Relaxed structures from a DFT study of N on O's site in La2O3 (Ia-3)

They can include metastable forms and reference structures, such as a clean host or a free molecule. Learned potentials proposed many of the starting structures, and made any amorphous part.

A periodic cell (La64NO95, charge -1), relaxed in r2SCAN:
160
Lattice="-11.3787 -11.3787 0 -11.3787 0 -11.3787 0 -11.3787 -11.3787" pbc="T T T"
O -12.955 -12.84 -21.614
O -15.913 -15.48 -21.293
O -18.536 -18.227 -21.176
La -14.556 -17.066 -19.917
La -13.887 -11.382 -19.91
La -17.07 -14.22 -19.582
La -11.382 -8.533 -19.584
O -18.531 -15.907 -18.654
O -15.612 -12.533 -18.654
O -9.914 -10.214 -18.715
O -18.196 -21.21 -18.556
O -12.566 -12.988 -18.555
O -15.91 -18.654 -18.533
O -21.182 -18.506 -18.251
O -15.484 -15.605 -18.233
O -12.986 -9.903 -18.25
La -14.223 -19.582 -17.072
La -17.068 -17.067 -17.067
La -19.911 -14.553 -17.071
La -14.214 -13.89 -17.072
La -8.559 -8.859 -17.056
La -11.376 -5.701 -17.057
La -11.343 -11.337 -17.044
O -15.46 -21.294 -15.911
O -18.633 -18.515 -15.896
O -12.962 -15.612 -15.918
O -9.793 -12.876 -15.912
O -15.486 -9.912 -15.906
O -12.533 -18.656 -15.609
O -18.224 -15.475 -15.608
O -15.917 -12.96 -15.608
N -10.209 -9.781 -15.617
O -12.582 -7.229 -15.593
O -15.595 -18.224 -15.49
O -21.289 -15.904 -15.482
O -9.914 -15.924 -15.488
O -12.856 -12.556 -15.476
O -7.1 -10.229 -15.486
La -17.064 -19.915 -14.559
La -11.374 -14.217 -14.559
La -8.882 -11.332 -14.259
La -19.58 -17.076 -14.223
La -13.888 -17.064 -14.229
La -14.549 -11.381 -14.225
La -3.171 -11.382 -14.224
La -13.901 -5.681 -14.217
La -11.375 -19.91 -13.896
La -17.063 -14.222 -13.896
La -5.694 -14.213 -13.892
La -11.356 -8.553 -13.93
O -12.835 -21.597 -12.969
O -9.914 -18.226 -12.966
O -15.601 -15.913 -12.968
O -18.528 -12.536 -12.97
O -9.905 -6.829 -12.95
O -7.136 -12.545 -12.945
O -12.863 -10.226 -12.949
O -12.543 -15.484 -12.841
O -21.587 -12.96 -12.847
O -10.235 -12.967 -12.838
O -15.918 -9.791 -12.844
O -4.519 -9.795 -12.843
O -6.839 -7.278 -12.839
O -12.534 -4.092 -12.839
O -12.962 -18.532 -12.544
O -18.643 -15.605 -12.539
O -7.282 -15.603 -12.537
O -15.48 -12.844 -12.538
O -4.099 -12.838 -12.535
O -9.799 -9.914 -12.485
O -12.999 -7.123 -12.516
La -8.535 -19.581 -11.379
La -11.378 -17.064 -11.382
La -5.694 -17.062 -11.378
La -14.225 -14.554 -11.376
La -19.906 -13.898 -11.378
La -8.539 -13.879 -11.39
La -22.749 -11.38 -11.378
La -17.064 -11.38 -11.381
La -11.382 -11.373 -11.39
La -5.693 -11.378 -11.383
La -14.224 -8.856 -11.385
La -2.839 -8.867 -11.377
La -8.54 -8.203 -11.383
La -11.384 -5.697 -11.384
La -5.687 -5.694 -11.382
La -14.222 -3.173 -11.378
O -9.799 -15.601 -10.226
O -12.967 -12.849 -10.216
O -18.653 -9.917 -10.236
O -7.269 -9.913 -10.213
O -4.1 -7.155 -10.222
O -15.495 -7.149 -10.215
O -9.79 -4.229 -10.224
O -10.223 -18.65 -9.926
O -15.906 -15.49 -9.915
O -18.216 -12.972 -9.922
O -6.85 -12.959 -9.911
O -12.543 -9.788 -9.912
O -1.153 -9.796 -9.927
O -10.221 -7.273 -9.911
O -12.844 -15.914 -9.795
O -9.917 -12.536 -9.788
O -15.607 -10.222 -9.796
O -4.223 -10.22 -9.798
O -7.147 -6.848 -9.792
O -12.844 -4.525 -9.791
O -9.908 -1.167 -9.807
La -11.377 -14.226 -8.867
La -17.073 -8.54 -8.865
La -5.683 -8.537 -8.866
La -11.379 -2.839 -8.863
La -8.867 -17.063 -8.539
La -19.575 -11.379 -8.535
La -13.892 -11.382 -8.545
La -8.203 -11.38 -8.538
La -8.861 -5.689 -8.541
La -3.175 -5.695 -8.529
La -11.381 -8.533 -8.209
La -5.685 -2.85 -8.205
O -15.592 -12.55 -7.282
O -9.915 -10.218 -7.277
O -12.842 -6.848 -7.28
O -1.467 -6.838 -7.265
O -7.147 -4.537 -7.28
O -10.219 -15.476 -7.151
O -12.53 -12.959 -7.155
O -6.85 -9.79 -7.154
O -4.533 -7.276 -7.15
O -10.218 -4.113 -7.161
O -12.961 -9.916 -6.853
O -9.793 -7.155 -6.853
O -7.266 -1.475 -6.851
O -7.275 -12.838 -6.847
O -4.101 -4.229 -6.845
La -14.214 -13.895 -5.691
La -17.06 -11.374 -5.696
La -11.377 -11.378 -5.693
La -5.685 -11.376 -5.691
La -8.535 -8.86 -5.693
La -2.841 -8.2 -5.686
La -11.377 -5.687 -5.695
La -5.689 -5.691 -5.689
La -8.536 -3.178 -5.692
O -9.791 -12.839 -4.533
O -7.28 -7.152 -4.533
O -1.576 -4.211 -4.527
O -10.219 -9.793 -4.23
O -6.846 -4.105 -4.228
O -4.516 -1.592 -4.226
O -12.834 -12.531 -4.107
O -7.155 -10.216 -4.11
O -4.241 -6.844 -4.097
La -11.377 -14.221 -3.174
La -5.691 -8.531 -3.175
La -8.859 -11.377 -2.848
La -8.203 -5.684 -2.847
O -4.237 -4.518 -1.576
O -6.851 -7.271 -1.464
O -9.789 -9.914 -1.167

A periodic cell (La64NO95, charge +1, atomic moments summing to 1.4 μB), relaxed in r2SCAN:
160
Lattice="-11.3787 -11.3787 0 -11.3787 0 -11.3787 0 -11.3787 -11.3787" pbc="T T T"
O -12.967 -12.837 -21.601
O -15.908 -15.483 -21.302
O -18.527 -18.223 -21.18
La -14.554 -17.065 -19.912
La -13.924 -11.382 -19.937
La -17.073 -14.222 -19.593
La -11.367 -8.544 -19.573
O -18.526 -15.907 -18.653
O -15.614 -12.54 -18.652
O -18.174 -21.183 -18.557
O -9.888 -10.211 -18.584
O -15.915 -18.648 -18.53
O -12.562 -12.994 -18.543
O -21.144 -18.528 -18.239
O -15.484 -15.603 -18.232
O -12.959 -9.953 -18.235
La -11.435 -11.499 -17.162
La -8.391 -8.789 -17.17
La -14.224 -19.58 -17.065
La -22.737 -17.075 -17.065
La -11.384 -17.053 -17.07
La -17.051 -17.048 -17.062
La -19.908 -14.552 -17.069
La -14.26 -13.911 -17.056
O -15.49 -21.296 -15.9
O -18.626 -18.513 -15.918
O -12.968 -15.597 -15.9
O -9.784 -12.785 -15.909
O -15.485 -9.917 -15.908
O -12.536 -18.642 -15.606
O -18.224 -15.477 -15.6
O -15.915 -12.96 -15.601
N -10.323 -9.692 -15.647
O -12.51 -7.3 -15.586
O -15.6 -18.227 -15.474
O -21.289 -15.912 -15.485
O -9.914 -15.882 -15.484
O -12.846 -12.548 -15.506
O -7.183 -10.199 -15.511
La -17.06 -19.906 -14.545
La -11.381 -14.221 -14.545
La -19.579 -17.057 -14.22
La -13.891 -17.067 -14.216
La -14.553 -11.374 -14.224
La -8.808 -11.422 -14.186
La -3.167 -11.377 -14.219
La -13.9 -5.667 -14.233
La -11.379 -19.907 -13.897
La -17.068 -14.219 -13.886
La -5.677 -14.23 -13.901
La -11.459 -8.455 -13.778
O -12.843 -21.591 -12.959
O -9.914 -18.222 -12.965
O -15.601 -15.904 -12.956
O -18.532 -12.535 -12.957
O -7.16 -12.524 -12.985
O -12.86 -10.212 -12.93
O -9.923 -6.815 -12.934
O -12.529 -15.472 -12.839
O -21.599 -12.961 -12.835
O -10.193 -12.959 -12.843
O -15.915 -9.798 -12.842
O -4.533 -9.792 -12.84
O -6.853 -7.268 -12.843
O -12.542 -4.102 -12.842
O -9.795 -9.9 -12.622
O -12.962 -18.527 -12.534
O -18.654 -15.599 -12.533
O -7.264 -15.597 -12.543
O -15.479 -12.838 -12.538
O -4.112 -12.84 -12.537
O -12.96 -7.151 -12.527
La -11.377 -22.746 -11.379
La -8.533 -19.582 -11.383
La -17.061 -17.062 -11.374
La -11.377 -17.071 -11.377
La -14.22 -14.551 -11.373
La -19.909 -13.886 -11.379
La -8.53 -13.909 -11.366
La -17.07 -11.382 -11.381
La -11.375 -11.384 -11.375
La -5.682 -11.371 -11.371
La -14.245 -8.884 -11.357
La -2.844 -8.854 -11.38
La -8.529 -8.192 -11.38
La -11.366 -5.654 -11.356
La -14.225 -3.168 -11.379
O -9.79 -15.603 -10.222
O -12.948 -12.838 -10.225
O -18.653 -9.917 -10.218
O -7.282 -9.913 -10.235
O -4.106 -7.152 -10.213
O -15.478 -7.15 -10.225
O -9.793 -4.217 -10.211
O -10.22 -18.659 -9.912
O -15.902 -15.489 -9.911
O -18.227 -12.963 -9.91
O -6.848 -12.962 -9.925
O -12.528 -9.799 -9.916
O -1.165 -9.79 -9.907
O -10.22 -7.269 -9.916
O -12.838 -15.91 -9.791
O -9.913 -12.54 -9.801
O -15.596 -10.222 -9.797
O -4.236 -10.218 -9.798
O -7.156 -6.846 -9.795
O -12.842 -4.522 -9.794
O -9.917 -1.147 -9.777
La -11.378 -14.227 -8.861
La -17.053 -8.526 -8.885
La -5.695 -8.529 -8.862
La -11.376 -2.851 -8.878
La -8.855 -17.059 -8.547
La -19.57 -11.39 -8.537
La -13.884 -11.383 -8.528
La -8.207 -11.372 -8.537
La -8.86 -5.689 -8.525
La -3.162 -5.697 -8.529
La -11.381 -8.529 -8.201
La -5.677 -2.852 -8.204
O -15.593 -12.545 -7.268
O -9.917 -10.215 -7.276
O -1.447 -6.872 -7.263
O -12.846 -6.841 -7.272
O -7.149 -4.529 -7.269
O -10.218 -15.491 -7.152
O -12.532 -12.964 -7.153
O -6.853 -9.79 -7.157
O -4.518 -7.287 -7.148
O -10.211 -4.082 -7.15
O -7.278 -12.84 -6.858
O -7.261 -1.464 -6.85
O -12.966 -9.913 -6.847
O -9.798 -7.141 -6.845
O -4.096 -4.234 -6.849
La -14.211 -13.9 -5.69
La -11.376 -11.375 -5.687
La -5.701 -11.374 -5.691
La -8.538 -8.859 -5.69
La -2.838 -8.222 -5.684
La -5.683 -5.696 -5.692
La -8.517 -3.17 -5.69
La -5.669 -0.018 -5.686
O -9.792 -12.841 -4.529
O -7.272 -7.147 -4.531
O -1.577 -4.239 -4.532
O -10.22 -9.791 -4.226
O -6.839 -4.101 -4.229
O -4.521 -1.59 -4.225
O -12.838 -12.542 -4.101
O -7.156 -10.212 -4.106
O -4.209 -6.849 -4.109
La -11.369 -14.219 -3.173
La -5.69 -8.53 -3.176
La -8.864 -11.374 -2.845
La -8.205 -5.685 -2.848
O -4.219 -4.528 -1.6
O -6.848 -7.267 -1.468
O -9.795 -9.911 -1.161
La -5.688 -5.688 -0.008

A periodic cell (La64NO95, charge +3), relaxed in r2SCAN with forces of up to 0.24 eV/Å left:
160
Lattice="-11.3787 -11.3787 0 -11.3787 0 -11.3787 0 -11.3787 -11.3787" pbc="T T T"
O -12.994 -12.844 -21.548
O -15.921 -15.51 -21.3
O -18.512 -18.234 -21.174
La -14.553 -17.074 -19.912
La -13.939 -11.365 -19.921
La -17.093 -14.225 -19.603
La -11.393 -8.523 -19.567
O -18.524 -15.91 -18.647
O -15.624 -12.561 -18.646
O -18.203 -21.138 -18.538
O -15.93 -18.635 -18.531
O -9.907 -10.191 -18.453
O -12.548 -12.966 -18.422
O -21.171 -18.534 -18.215
O -15.457 -15.587 -18.216
O -12.949 -9.948 -18.196
La -19.742 -20.147 -17.197
La -11.411 -11.437 -17.15
La -14.249 -19.591 -17.066
La -11.411 -17.055 -17.07
La -19.929 -14.542 -17.073
La -14.321 -13.952 -17.106
La -17.065 -17.047 -17.048
O -15.559 -21.295 -15.901
O -18.646 -18.5 -15.924
O -12.97 -15.486 -15.864
O -9.825 -12.802 -15.904
O -15.567 -9.91 -15.945
O -12.573 -18.619 -15.609
O -18.242 -15.47 -15.597
O -15.903 -12.982 -15.606
O -12.443 -7.342 -15.635
O -15.626 -18.235 -15.467
O -21.315 -15.906 -15.489
O -9.941 -15.892 -15.461
O -7.366 -10.165 -15.506
O -12.655 -12.139 -15.087
La -17.099 -19.906 -14.531
La -11.325 -14.265 -14.458
N -11.779 -11.221 -14.302
La -13.916 -17.057 -14.21
La -19.596 -17.036 -14.223
La -14.843 -11.375 -14.226
La -3.184 -11.371 -14.22
La -13.9 -5.685 -14.235
La -8.84 -11.523 -14.125
La -11.402 -19.902 -13.896
La -17.122 -14.247 -13.859
La -5.663 -14.25 -13.902
La -11.371 -8.415 -13.869
O -12.677 -10.474 -13.396
O -12.864 -21.587 -12.951
O -9.933 -18.224 -12.95
O -15.634 -15.907 -12.955
O -7.132 -12.558 -12.973
O -9.934 -6.83 -12.972
O -18.562 -12.524 -12.943
O -12.546 -15.481 -12.823
O -21.637 -12.964 -12.823
O -15.897 -9.779 -12.835
O -4.553 -9.786 -12.842
O -6.879 -7.258 -12.845
O -12.554 -4.145 -12.836
O -10.045 -13.182 -12.749
O -9.794 -9.916 -12.641
O -12.911 -7.279 -12.589
O -12.987 -18.52 -12.538
O -18.692 -15.588 -12.527
O -7.224 -15.646 -12.539
O -15.563 -12.843 -12.502
O -4.096 -12.847 -12.543
La -8.558 -19.589 -11.377
La -11.397 -17.085 -11.358
La -14.254 -14.566 -11.368
La -19.955 -13.881 -11.37
La -11.325 -11.513 -11.425
La -5.681 -11.375 -11.37
La -0.034 -11.365 -11.373
La -2.864 -8.846 -11.377
La -8.538 -8.209 -11.377
La -17.06 -5.717 -11.401
La -5.716 -5.691 -11.361
La -14.233 -3.176 -11.372
La -8.453 -14.001 -11.302
La -17.133 -11.388 -11.334
La -14.267 -8.86 -11.329
La -11.376 -5.67 -11.35
O -12.941 -12.854 -10.272
O -9.797 -15.643 -10.186
O -18.682 -9.921 -10.178
O -7.293 -9.915 -10.24
O -15.424 -7.194 -10.238
O -4.136 -7.148 -10.214
O -9.834 -4.214 -10.204
O -12.52 -9.838 -10.048
O -10.225 -18.674 -9.893
O -15.936 -15.481 -9.906
O -18.277 -12.943 -9.888
O -6.82 -12.939 -9.894
O -1.183 -9.792 -9.887
O -10.236 -7.272 -9.924
O -12.863 -15.907 -9.784
O -9.927 -12.544 -9.818
O -15.602 -10.21 -9.81
O -4.239 -10.215 -9.781
O -7.184 -6.855 -9.793
O -12.851 -4.537 -9.788
O -9.954 -1.137 -9.741
La -11.386 -14.244 -8.863
La -17.061 -8.528 -8.876
La -5.713 -8.525 -8.86
La -11.398 -2.854 -8.853
La -13.89 -11.402 -8.558
La -8.234 -11.366 -8.551
La -8.854 -17.075 -8.534
La -19.611 -11.396 -8.521
La -8.883 -5.694 -8.521
La -3.193 -5.691 -8.532
La -11.4 -8.541 -8.226
La -5.705 -2.851 -8.198
O -15.628 -12.517 -7.27
O -9.948 -10.206 -7.287
O -1.474 -6.874 -7.28
O -12.867 -6.849 -7.271
O -7.175 -4.525 -7.265
O -10.219 -15.487 -7.156
O -12.561 -12.969 -7.173
O -6.889 -9.792 -7.16
O -4.54 -7.282 -7.144
O -10.24 -4.095 -7.142
O -7.305 -12.839 -6.872
O -12.997 -9.917 -6.896
O -9.845 -7.145 -6.85
O -4.126 -4.221 -6.849
O -7.299 -1.452 -6.844
La -11.389 -17.038 -5.715
La -14.236 -13.891 -5.696
La -11.398 -11.379 -5.697
La -5.766 -11.365 -5.732
La -8.58 -8.853 -5.692
La -2.868 -8.215 -5.694
La -5.702 -5.682 -5.695
La -8.544 -3.179 -5.687
La -5.702 -0.035 -5.673
O -9.823 -12.842 -4.527
O -7.294 -7.145 -4.529
O -1.615 -4.247 -4.525
O -10.254 -9.791 -4.232
O -6.865 -4.099 -4.224
O -4.552 -1.578 -4.232
O -12.864 -12.539 -4.114
O -7.182 -10.22 -4.108
O -4.211 -6.853 -4.111
La -11.399 -14.218 -3.172
La -5.742 -8.499 -3.199
La -8.898 -11.372 -2.842
La -8.223 -5.689 -2.839
O -4.199 -4.559 -1.595
O -6.868 -7.289 -1.467
O -9.825 -9.912 -1.152

A periodic cell (La64NO95, atomic moments summing to 0.7 μB), relaxed in r2SCAN:
160
Lattice="-11.3787 -11.3787 0 -11.3787 0 -11.3787 0 -11.3787 -11.3787" pbc="T T T"
O -12.963 -12.838 -21.593
O -15.911 -15.481 -21.292
O -18.535 -18.227 -21.173
La -14.556 -17.068 -19.913
La -13.898 -11.372 -19.913
La -17.068 -14.22 -19.582
La -11.377 -8.535 -19.576
O -18.529 -15.906 -18.653
O -15.604 -12.537 -18.65
O -9.904 -10.211 -18.642
O -18.202 -21.188 -18.549
O -15.916 -18.649 -18.53
O -12.532 -12.959 -18.521
O -21.163 -18.52 -18.244
O -15.48 -15.602 -18.227
O -12.971 -9.918 -18.237
La -14.227 -19.581 -17.068
La -17.061 -17.056 -17.063
La -19.914 -14.551 -17.072
La -14.228 -13.893 -17.062
La -11.391 -11.393 -17.076
La -8.482 -8.831 -17.109
La -11.371 -5.698 -17.057
O -15.481 -21.293 -15.907
O -18.643 -18.52 -15.914
O -12.966 -15.607 -15.911
O -9.794 -12.858 -15.913
O -15.484 -9.913 -15.905
O -12.54 -18.652 -15.607
O -18.228 -15.476 -15.605
O -15.912 -12.96 -15.605
N -10.299 -9.77 -15.628
O -12.571 -7.241 -15.585
O -15.603 -18.225 -15.481
O -21.291 -15.905 -15.483
O -9.918 -15.915 -15.488
O -12.848 -12.548 -15.485
O -7.146 -10.211 -15.494
La -17.068 -19.911 -14.553
La -11.378 -14.227 -14.557
La -19.583 -17.062 -14.225
La -13.892 -17.067 -14.222
La -14.552 -11.375 -14.222
La -8.851 -11.403 -14.236
La -3.173 -11.377 -14.223
La -13.908 -5.668 -14.228
La -11.381 -19.91 -13.895
La -17.067 -14.219 -13.894
La -5.687 -14.223 -13.895
La -11.422 -8.497 -13.869
O -12.843 -21.596 -12.962
O -9.917 -18.226 -12.964
O -15.605 -15.907 -12.966
O -18.533 -12.536 -12.965
O -7.148 -12.54 -12.968
O -9.92 -6.825 -12.954
O -12.864 -10.21 -12.944
O -12.537 -15.482 -12.841
O -21.599 -12.959 -12.841
O -10.217 -12.966 -12.845
O -15.917 -9.795 -12.841
O -4.532 -9.792 -12.842
O -6.854 -7.27 -12.845
O -12.542 -4.093 -12.84
O -9.793 -9.908 -12.585
O -12.966 -18.531 -12.537
O -18.652 -15.601 -12.538
O -7.277 -15.6 -12.54
O -15.482 -12.841 -12.537
O -4.104 -12.838 -12.536
O -12.981 -7.14 -12.534
La -11.379 -22.752 -11.377
La -8.537 -19.582 -11.38
La -17.067 -17.066 -11.382
La -11.381 -17.07 -11.379
La -5.697 -17.061 -11.376
La -14.223 -14.554 -11.378
La -19.914 -13.891 -11.381
La -8.536 -13.891 -11.379
La -17.071 -11.381 -11.381
La -11.38 -11.374 -11.395
La -5.691 -11.377 -11.38
La -14.235 -8.866 -11.372
La -2.847 -8.863 -11.379
La -8.541 -8.203 -11.391
La -11.383 -5.678 -11.376
La -14.225 -3.169 -11.374
O -9.798 -15.6 -10.225
O -12.959 -12.839 -10.228
O -18.657 -9.918 -10.221
O -7.282 -9.914 -10.229
O -4.108 -7.153 -10.219
O -15.49 -7.149 -10.219
O -9.797 -4.222 -10.22
O -10.224 -18.654 -9.918
O -15.907 -15.488 -9.915
O -18.227 -12.967 -9.916
O -6.849 -12.96 -9.916
O -12.535 -9.796 -9.919
O -1.16 -9.79 -9.916
O -10.225 -7.275 -9.922
O -12.843 -15.909 -9.793
O -9.919 -12.53 -9.801
O -15.605 -10.222 -9.796
O -4.232 -10.219 -9.795
O -7.157 -6.848 -9.803
O -12.843 -4.523 -9.788
O -9.916 -1.157 -9.793
La -11.379 -14.221 -8.867
La -17.066 -8.533 -8.872
La -5.695 -8.532 -8.868
La -11.376 -2.842 -8.863
La -8.867 -17.061 -8.54
La -19.579 -11.386 -8.532
La -13.889 -11.38 -8.537
La -8.207 -11.375 -8.538
La -8.865 -5.693 -8.539
La -3.171 -5.694 -8.531
La -11.381 -8.536 -8.208
La -5.685 -2.85 -8.204
O -15.599 -12.543 -7.276
O -9.917 -10.219 -7.276
O -1.459 -6.85 -7.265
O -12.845 -6.85 -7.277
O -7.151 -4.536 -7.281
O -10.224 -15.481 -7.152
O -12.534 -12.96 -7.156
O -6.851 -9.791 -7.156
O -4.529 -7.28 -7.152
O -10.221 -4.107 -7.158
O -7.275 -12.837 -6.851
O -12.965 -9.914 -6.851
O -9.797 -7.153 -6.853
O -4.101 -4.23 -6.848
O -7.268 -1.468 -6.849
La -14.217 -13.894 -5.692
La -17.059 -11.384 -5.69
La -11.38 -11.376 -5.689
La -5.689 -11.373 -5.689
La -8.536 -8.861 -5.691
La -2.841 -8.205 -5.683
La -11.382 -5.689 -5.694
La -5.69 -5.693 -5.692
La -8.534 -3.179 -5.696
O -9.794 -12.839 -4.533
O -7.278 -7.151 -4.532
O -1.578 -4.217 -4.533
O -10.221 -9.791 -4.228
O -6.847 -4.103 -4.229
O -4.524 -1.588 -4.226
O -12.84 -12.534 -4.105
O -7.155 -10.217 -4.108
O -4.236 -6.844 -4.104
La -11.377 -14.219 -3.176
La -5.693 -8.531 -3.174
La -8.865 -11.376 -2.848
La -8.205 -5.687 -2.847
O -4.234 -4.521 -1.579
O -6.851 -7.269 -1.462
O -9.796 -9.914 -1.162

A periodic cell (La64NO95, charge +2, atomic moments summing to 0.7 μB), relaxed in r2SCAN with forces of up to 0.25 eV/Å left:
160
Lattice="-11.3787 -11.3787 0 -11.3787 0 -11.3787 0 -11.3787 -11.3787" pbc="T T T"
O -12.937 -12.867 -21.64
O -15.906 -15.491 -21.317
O -18.524 -18.225 -21.198
La -13.969 -11.417 -20.021
La -14.552 -17.067 -19.907
La -17.076 -14.235 -19.604
La -11.416 -8.538 -19.621
O -18.533 -15.911 -18.659
O -15.629 -12.563 -18.67
O -18.266 -21.109 -18.519
O -15.92 -18.648 -18.528
O -12.545 -12.917 -18.51
O -9.963 -10.184 -18.538
O -13.127 -9.971 -18.453
O -21.155 -18.504 -18.273
O -15.489 -15.608 -18.235
La -8.48 -8.784 -17.165
La -14.238 -19.581 -17.062
La -17.062 -17.052 -17.066
La -11.396 -17.049 -17.066
La -19.889 -14.536 -17.073
La -14.269 -13.896 -17.07
La -5.712 -11.383 -17.065
La -11.58 -11.331 -17.127
N -11.727 -8.808 -16.076
O -15.549 -21.295 -15.914
O -18.674 -18.516 -15.93
O -12.975 -15.579 -15.91
O -9.852 -12.68 -15.909
O -15.478 -9.927 -15.926
O -12.246 -7.58 -15.702
O -12.552 -18.632 -15.612
O -18.234 -15.472 -15.599
O -15.921 -12.958 -15.599
O -15.627 -18.233 -15.471
O -21.299 -15.924 -15.517
O -9.922 -15.845 -15.482
O -12.883 -12.507 -15.495
O -7.323 -10.164 -15.508
La -17.095 -19.899 -14.552
La -11.407 -14.195 -14.562
La -13.908 -17.053 -14.227
La -19.585 -17.042 -14.219
La -14.573 -11.371 -14.208
La -3.189 -11.376 -14.232
La -13.922 -5.662 -14.183
La -8.785 -11.501 -14.146
La -11.385 -19.903 -13.917
La -17.075 -14.208 -13.885
La -5.668 -14.248 -13.906
La -11.372 -8.528 -13.587
O -12.858 -21.584 -13.003
O -9.916 -18.22 -12.98
O -15.612 -15.893 -12.956
O -7.152 -12.572 -12.993
O -12.544 -15.459 -12.851
O -21.599 -12.976 -12.858
O -18.536 -12.524 -12.949
O -12.841 -10.245 -12.89
O -4.561 -9.802 -12.868
O -9.902 -6.815 -12.903
O -10.19 -12.989 -12.823
O -15.915 -9.786 -12.833
O -6.851 -7.251 -12.842
O -12.547 -4.119 -12.841
O -12.968 -18.514 -12.556
O -9.753 -9.935 -12.609
O -18.666 -15.587 -12.535
O -7.249 -15.615 -12.542
O -15.493 -12.832 -12.525
O -4.11 -12.848 -12.54
O -12.968 -7.157 -12.538
La -8.543 -19.591 -11.402
La -11.389 -17.069 -11.397
La -17.066 -17.042 -11.375
La -14.231 -14.549 -11.38
La -19.917 -13.874 -11.379
La -17.088 -11.378 -11.368
La -5.691 -11.373 -11.382
La -2.855 -8.841 -11.415
La -17.065 -5.712 -11.389
La -14.217 -3.168 -11.373
La -8.527 -13.944 -11.348
La -11.382 -11.428 -11.329
La -14.259 -8.892 -11.332
La -8.491 -8.174 -11.343
La -11.363 -5.635 -11.322
O -9.801 -15.614 -10.224
O -12.957 -12.842 -10.21
O -18.672 -9.913 -10.2
O -7.284 -9.913 -10.232
O -15.485 -7.161 -10.214
O -4.11 -7.139 -10.222
O -9.799 -4.202 -10.19
O -1.166 -9.784 -9.986
O -10.226 -18.662 -9.93
O -15.915 -15.471 -9.906
O -6.853 -12.965 -9.932
O -18.254 -12.941 -9.891
O -12.527 -9.807 -9.904
O -10.222 -7.267 -9.91
O -12.848 -15.916 -9.792
O -9.916 -12.562 -9.785
O -15.611 -10.22 -9.774
O -4.259 -10.208 -9.849
O -7.157 -6.841 -9.784
O -12.835 -4.509 -9.774
O -9.928 -1.124 -9.785
La -11.395 -14.23 -8.867
La -17.072 -8.522 -8.871
La -5.687 -8.531 -8.868
La -11.373 -2.817 -8.85
La -8.84 -17.069 -8.58
La -19.617 -11.371 -8.535
La -13.9 -11.382 -8.506
La -8.207 -11.377 -8.535
La -8.861 -5.673 -8.501
La -3.183 -5.685 -8.538
La -11.381 -8.529 -8.189
La -5.701 -2.838 -8.197
O -9.918 -10.22 -7.274
O -1.456 -6.863 -7.258
O -12.851 -6.845 -7.264
O -10.215 -15.481 -7.165
O -15.622 -12.526 -7.24
O -6.85 -9.796 -7.162
O -4.532 -7.289 -7.158
O -7.162 -4.508 -7.242
O -12.558 -12.986 -7.144
O -10.215 -4.075 -7.137
O -7.278 -12.842 -6.862
O -7.293 -1.434 -6.851
O -12.973 -9.92 -6.833
O -9.8 -7.136 -6.834
O -4.11 -4.222 -6.85
La -11.324 -16.987 -5.794
La -2.863 -8.295 -5.779
La -14.235 -13.903 -5.681
La -11.378 -11.384 -5.689
La -5.699 -11.384 -5.702
La -8.533 -8.859 -5.693
La -5.677 -5.684 -5.691
La -8.552 -3.135 -5.683
O -9.801 -12.852 -4.532
O -7.248 -7.14 -4.534
O -1.587 -4.32 -4.533
O -10.222 -9.797 -4.24
O -6.852 -4.087 -4.232
O -4.56 -1.575 -4.233
O -12.854 -12.574 -4.102
O -7.147 -10.209 -4.112
O -4.126 -6.881 -4.126
La -11.372 -14.232 -3.177
La -5.678 -8.529 -3.187
La -8.858 -11.374 -2.857
La -8.209 -5.679 -2.857
O -4.19 -4.561 -1.628
O -6.847 -7.273 -1.482
O -9.796 -9.914 -1.184
La -11.388 -11.367 -0.036
